| Compound | Symmetry | Theory | Result | experiment |
|---|---|---|---|---|
| AlMgRbF$_6$ | P4mm | HSE06 | formation enthalpy -3.51 eV per atom | - |
| SnInCu$_3$Se$_5$ | P1 | r²SCAN+rVV10 | ρ 5.80 g cm⁻³; ΔE vs. competing phases 21 meV/atom; cohesive energy per atom 3.61 eV per atom | - |
| SbSeI | R-3m | HSE06 | calculated E$_g$ 1.07 eV | SbSeI (SbSI type, Pnma): band gap 1.61 eV |
| Al$_2$Mg$_7$O$_{10}$ | P-1 | r²SCANh | V/N 9.2 Å³/atom | - |
| TaBaLiO$_4$ | P4/nmm | r²SCAN | ρ 6.89 g cm⁻³; cohesive energy per atom 6.28 eV per atom | - |
| CuPS3 | C222 | DD-RSH-CAM with spin-orbit coupling | calculated E$_g$ 2.71 eV | CuPS3 (P42/mnm): band gap 2.2 eV (298 K, UV-vis diffuse reflectance) |
| OsMnSb | F-43m | r²SCAN | ρ 10.76 g cm⁻³; ΔE vs. competing phases 177 meV/atom; cohesive energy per atom 4.61 eV per atom; D(E$_F$) 0.48 per eV per atom | - |
| TlPaS3 | Pnma | r²SCAN+rVV10 | modulus of rigidity 21 GPa; E 55 GPa | - |
| Cr$_2$MnN$_2$ | I4/mmm | r²SCAN | ρ 6.06 g cm⁻³; ΔE vs. competing phases 17 meV/atom; cohesive energy per atom 4.63 eV per atom; D(E$_F$) 0.25 per eV per atom | - |
| SiHF3 | Pnma | HSE06 | calculated direct band gap 10.41 eV | - |
| CaLi$_2$GeO$_4$ | Pmn2$_1$ | HSE06 | calculated direct band gap 6.01 eV | - |
| NH$_4$SF$_3$ | P1 | r²SCAN+rVV10 | formation enthalpy -1.03 eV per atom | - |
| Ni$_3$Se$_2$S$_4$ | P2$_1$/c | HSE06 | calculated E$_g$ 1.67 eV | - |
| H$_3$SiAsO$_6$ | P6$_3$ | r²SCAN+rVV10 | ρ 3.72 g cm⁻³; ΔE vs. competing phases 53 meV/atom; cohesive energy per atom 4.54 eV per atom | - |
| Sr3Lu2O5Cl2 | I4/mmm | r²SCAN | formation enthalpy -3.29 eV per atom | - |
| chalcopyrite ZnGeP$_2$ | - | r²SCAN+rVV10 | magnetic moment 0.00 μ_B/atom | - |
| LaAgZn3 | Cmcm | r²SCAN | V/N 20.1 Å³/atom | - |
| NiCrF6 | R-3 | r²SCAN+U | magnetic moment 0.00 μ_B/atom | - |
| Al$_3$Co$_2$La | Cmcm | r²SCAN | V/N 17.0 Å³/atom | - |
| GaLaN$_2$ | P2$_1$/c | GGA-PBE | magnetic moment 0.00 μ_B/atom | - |
| RuNbGe | Ima2 | r²SCAN | formation enthalpy -0.47 eV per atom | - |
| PdTlBr$_3$ | Cmcm | r²SCAN+rVV10 | ρ 6.84 g cm⁻³; ΔE vs. competing phases 24 meV/atom; cohesive energy per atom 2.85 eV per atom | - |
| SnBr$_2$ | C2/m | r²SCAN+rVV10 | magnetic moment 0.00 μ_B/atom | - |
| TiUPa | P6$_3$/mmc | r²SCAN | magnetic moment 0.00 μ_B/atom | - |